Cu$_3$AgBr$_4$ [P$\bar{4}$3m] was studied in GFN1-xTB (tight binding), where its volume per atom equals 26.1 A^3/atom.
TaS$_2$ (tantalum disulphide) [R$\bar{3}$m] ([11$\bar{2}$0], [1$\bar{1}$00] shear strain component = +2.25%) was studied in HSE06+D3(BJ), where its calculated band gap equals 0.00 eV.
Zr$_3$NiCu$_2$Al$_3$ [P$\bar{6}$2m] was studied in EAM (force field), where its volume per atom equals 16.5 A^3/atom.
ordered TaVSi$_2$Sb$_{1.5}$P$_{0.5}$ [I4mm] was studied in DFT-PBEsol, where its average DOS within approximately ±0.4 eV of the Fermi level equals 0.308 states/eV per atom, its VRH shear modulus G equals 106.3 GPa, its E$_{VRH}$ equals 258.7 GPa, its highest Γ-point phonon frequency of the simulation cell equals 460.4 cm-1, its ΔH$_{mix}$ relative to TaVSi$_2$Sb$_2$ (P4mm) and TaVSi$_2$P$_2$ (P4mm) equals 65.54 meV/atom and its ν$_H$ equals 0.217.
Within DFT-HSE06, ZnTe (zinc telluride) [F$\bar{4}$3m] (external pressure of 4 GPa) is found to have a calculated band gap of 2.60 eV. Experiment gives ZnTe (sphalerite, F-43m) at ambient pressure a band gap of 2.25 eV (at Γ).
Ta$_5$Mo [P4/mmm] was studied in DFT-HSE06, where its E$_{form}$ equals -0.08 eV atom⁻¹.
Within DFT-r2SCAN, CaSn$_2$ [Cmcm] is found to have an E$_{form}$ of -0.43 eV atom⁻¹.
wurtzite magnesium telluride [P6$_3$mc] (-0.75% (0001) biaxial strain) was studied in WC, where its volume per atom equals 33.1 A^3/atom. As measured, unstrained MgTe (P63mc) has a volume of 33.00 Å³/atom (diffraction).
ordered Al$_{1.5}$In$_{0.5}$S$_3$ [R3] (cell parameters taken from Sc$_3$InS$_6$) was studied in DFT-r2SCAN, where its minimum optical phonon frequency ω$_{min}$ at the Γ point (imaginary modes negative) equals 74.07 cm-1, its direction-averaged optical dielectric constant equals 7.305 and its directionally averaged long-wavelength refractive index equals 2.703.
AgS$_2$ [Pa$\bar{3}$] was studied in PET-OMAD-S (machine-learned potential), where its volume per atom equals 18.9 A^3/atom.
Ti$_2$Cd [P6$_3$/mmc] was studied in DFT-HSE06, where its net magnetic moment μ equals 0.71 μ_B/atom.
chalcopyrite cadmium silicon diarsenide (-1% (100) biaxial strain) was studied in DFT-r2SCAN (remark: without LO-TO splitting), where its highest optical phonon frequency at Γ equals 391 cm-1.
Within DFT-HSE06, Ru (elemental ruthenium) [R$\bar{3}$m] is found to have an average DOS within approximately ±0.2 eV of the Fermi level of 0.653 states/eV per atom and a mean Fermi speed of 6.831 10⁵ m/s.
SrGe$_4$Se$_5$ [Immm] was studied in DFT-PBEsol (remark: without LO-TO splitting), where its highest optical phonon frequency at Γ equals 239 cm-1.
wurtzite cadmium(II) selenide (+2% (10$\bar{1}$0) biaxial strain) was studied in DFT-r2SCAN, where its minimum optical phonon frequency ω$_{min}$ at the Γ point (imaginary modes negative) equals 35.41 cm-1.
Within DFT-r2SCAN, Mg$_2$Sc$_6$CO [Fm$\bar{3}$m] is found to have a volume per atom of 18.8 A^3/atom.